chalcopyrite MgSiN₂
functional: PBE
theoretical band gap: 3.47 eV
lab value: MgSiN2 (wurtzite-type superstructure, orthorhombic, Pna21): band gap = 5.6 eV (powder, X-ray absorption and emission spectroscopy)

Ga₇P₆As [Cm, No. 8], Ge replacing Ga (Ge_Ga) (site 2 of 4), 1 in 14
functional: PBE
remark: doubtful
substitution energy: 1.53 eV